Calculated properties

* pyrochlore indium digermanate, +1.2% strain applied along the [111] axis: GGA-PBE volume 10.9 Å³ per atom [measured: unstrained In2Ge2O7 (C2/m): volume 12.54 Å³/atom (diffraction)]
* platinum monosilicide [P63/mmc]: GGA-PBE volume 16.1 Å³ per atom [measured: PtSi (Pnma): volume 14.95 Å³/atom (diffraction)]